Calculated properties

Calculations on In4IrRh2 [R-3m, rhombohedral] with DFT (r2SCAN) yield a width of the hyperbolic region of 0.00 eV and an absorptive part ε_2 of the interband dielectric function averaged from 800 to 2500 nm of 22.

Calculations on LaO3Rh [Cmcm, orthorhombic] with DFT (r2SCAN) yield an O 2p orbital occupancy per atom of 4.8 and a barycentre of the filled part of the O 2p band referenced to the valence band edge E_v of -4.12 eV.

With DFT (r2SCAN), we obtain for Ca2Ga3GePt2 [Cm, monoclinic] a plasma energy ħω_p of 4.68 eV, a Fermi-surface rms average of v_F of 6.79 ×10⁵ m/s, a product of electrical resistivity ρ and carrier mean free path λ of 16.0 ×10⁻¹⁶ Ω m², a minimum plasma frequency of 3.91 eV, a Drude plasma energy (maximum over directions) of 5.70 eV and a resistivity scaling figure of merit ρλ for the best axis of 11.1 ×10⁻¹⁶ Ω m².

Calculations on CuLa2PtSn4 [Amm2, orthorhombic] with DFT (r2SCAN) yield a La 5d orbital occupancy per atom of 2.1, a La 5d-band center vs. E_F (occupied states) of -2.35 eV, a La 4f orbital occupancy per atom of 0.2, a La 4f-band center vs. E_F (occupied states) of -1.57 eV, a Pt 5d orbital occupancy per atom of 9.0 and a Pt 5d-band center vs. E_F (occupied states) of -3.87 eV.

With r²SCAN+rVV10, we obtain for Cu2K2Te5 [Cmcm, orthorhombic] a resistivity × MFP, worst axis of 729 ×10⁻¹⁶ Ω m².

With r²SCAN+rVV10, we obtain for C8H10O4 [P-1] an effective hole mass along a direction 4° from the a axis of 14 mₑ.

Calculations on Br12La7Ru [R-3, rhombohedral] with r²SCAN+rVV10 yield a net spin moment of 0.0 Bohr magnetons per atom.

With r²SCAN shifted to the HSE06 gap, we obtain for Ca3P6Sm2U [C2/m, monoclinic] (remark: 4f levels left out) a calculated blueshift of the absorption onset from the bandgap of 0.11 eV, an E_onset (direct absorption, α = 10/μm) of 1.71 eV, an absorption coefficient at 589 nm from direct transitions of 33 per μm and a maximum theoretical PV efficiency for a 0.5-micrometer-thick absorber (direct absorption only) of 29.7 %.

Calculations on AlNiScZn [F-43m, cubic] with DFT (r2SCAN) yield a reflectivity (450 nm) of 39 %, a reflectivity (550 nm) of 42 %, a reflectivity (633 nm) of 52 % and a reflectivity (650 nm) of 54 %.

Calculations on F6NiRb4 [R-3c, rhombohedral] with r²SCAN+U yield an in-plane (ab) electron effective mass of 0.97 mₑ and an electron effective mass along the c axis of 0.98 mₑ.

With DFT (r2SCAN), we obtain for Ag6Ba2InMg [C2/m, monoclinic] a small-sphere absorption in water over the 400–700 nm range of 40 μm²/μm³ and a small-sphere absorption in water over the 700–1350 nm range of 4.6 μm²/μm³.

Calculations on LaAuInGa [F-43m] with DFT (r2SCAN) yield an ε″ (interband, 0.5 eV) of 169, an ε″ (interband, 0.75 eV) of 82, an ε″ (interband, 1 eV) of 44, an ε″ (interband, 1.25 eV) of 31, an ε″ (interband, 1.5 eV) of 21 and an ε″ (interband, 2 eV) of 15.

With DFT (r2SCAN), we obtain for Li2N4NpU [I-4m2, tetragonal] an average QTAIM atomic volume of Li of 3.5 Å^3, an average QTAIM atomic volume of U of 15.5 Å^3, an average QTAIM atomic volume of Np of 17.1 Å^3 and an average QTAIM atomic volume of N of 16.5 Å^3.

With DFT (r2SCAN), we obtain for Ni5Rh2W [C2/m, monoclinic] an average partial charge on tungsten by Bader partitioning of 0.97 e, an average partial charge on nickel by Bader partitioning of -0.01 e and an average partial charge on rhodium by Bader partitioning of -0.46 e.

Calculations on Pd4SbSc [C2/m, monoclinic] with hybrid DFT (HSE06) yield a calculated band-gap energy (incl. SOC) of 0.00 eV.

With r²SCAN+rVV10 shifted to the HSE06 gap, we obtain for C10H15NO2 [P-1] a zero-frequency electronic refractive index of 1.70, an optical dielectric constant of 2.89, a refractive index at 589 nm of 1.75, a Δn (long-wavelength limit) of 0.268, a Δn(589 nm) of 0.347 and an Abbe value of 17.

Calculations on MoPdTa2 [P4/mmm, tetragonal] with DFT (r2SCAN) yield a bare intraband plasma frequency ħω_p of 5.37 eV, a smallest principal value of unscreened ħω_p of 5.08 eV, a lowest plasmon excitation energy of 15.68 eV, a solar absorptance α_s (opaque) of 41 %, a daylight transmission at 10 nm thickness of 16 % and a width of the hyperbolic region of 0.00 eV.

With r²SCAN+rVV10, we obtain for formic acid (CH2O2) a formation energy relative to the convex hull of 119 meV/atom, a cohesion energy of 4.55 eV per atom and a crystal density of 1.69 g/cm3.

With DFT (r2SCAN), we obtain for YRhSb2 [P4/nmm] a logarithmic volume derivative of the magnetic moment of 2.75 and a bulk modulus under hydrostatic loading of 80.4 GPa.

Calculations on C5H11N3S [P21/c] with r²SCAN+rVV10 yield a formation energy relative to the convex hull of 135 meV/atom, a cohesion energy of 4.23 eV per atom and a crystal density of 1.40 g/cm3.

Calculations on La3Fe2Si2N3 [I4/mmm] with DFT (r2SCAN) yield an ε″ (interband, 0.5 eV) of 13, an ε″ (interband, 0.75 eV) of 7.1, an ε″ (interband, 1 eV) of 6.7, an ε″ (interband, 1.25 eV) of 7.7, an ε″ (interband, 1.5 eV) of 9.7 and an ε″ (interband, 2 eV) of 8.4.

In the lab, GeLiO5Ta (P21/c) shows a volume of 12.50 Å³/atom (173 K, diffraction). Calculations on GeLiO5Ta [P21/c, monoclinic] with DFT (r2SCAN) yield a V/N of 13 A^3/atom.

Calculations on Co2InIr2Ti2Zn [P-4m2, tetragonal] with DFT (r2SCAN) yield an average QTAIM atomic volume of Ti of 9.2 Å^3, an average QTAIM atomic volume of Co of 13.2 Å^3, an average QTAIM atomic volume of Ir of 21.5 Å^3, an average QTAIM atomic volume of Zn of 11.2 Å^3 and an average QTAIM atomic volume of In of 14.6 Å^3.

With r²SCAN+rVV10, we obtain for BrF6O2Sb [P2/c, monoclinic] a conduction-band density-of-states effective mass of 5.1 mₑ, a conduction band effective density of states N_c at room temperature of 2.8e+20 per cm³, an energy of the next conduction band above the lowest one of 0.09 eV, a hole effective mass m_h* of 11 mₑ, a m_h* (DOS) of 15 mₑ and an effective DOS N_v (T = 300 K) of 1.5e+21 per cm³.

Calculations on Mg8Zn [I4/mmm, tetragonal] with DFT (r2SCAN) yield a Zn 3d orbital occupancy per atom of 10 and a Zn 3d-band center vs. E_F (occupied states) of -7.36 eV.

With DFT (r2SCAN), we obtain for BeLi2O4Ti [I-4, tetragonal] a formation enthalpy of -2.8 eV per atom.

Calculations on HfZrZnN [Cmcm] with DFT (r2SCAN) yield a C44 of 78.9 GPa, a C55 of 103 GPa and a C66 of 85.5 GPa.

With DFT (r2SCAN), we obtain for Al3Zn [Cmmm, orthorhombic] an average partial charge on zinc by Bader partitioning of -0.55 e and an average partial charge on aluminum by Bader partitioning of 0.18 e.

Calculations on K2PaF6 [P42/mnm] with hybrid DFT (HSE06) yield a calculated direct band gap of 3.16 eV.

Calculations on O9V3Zr [Cc, monoclinic] with r²SCAN+U yield an energy separation between the spin-up and spin-down valence band maxima of 2.41 eV and an absolute difference between majority- and minority-spin CBM energies of 0.29 eV.

Calculations on AsCaSbSrZn [Cmc21, orthorhombic] with hybrid DFT (HSE06) yield a calculated direct band gap of 1.02 eV, a calculated band-gap energy (incl. SOC) of 0.87 eV and a calculated E_g^dir (with SOC) of 0.92 eV.

With DFT (r2SCAN), we obtain for TiCoGe2 [Pbam] a DOS(E_F) of 0.56 per eV per atom.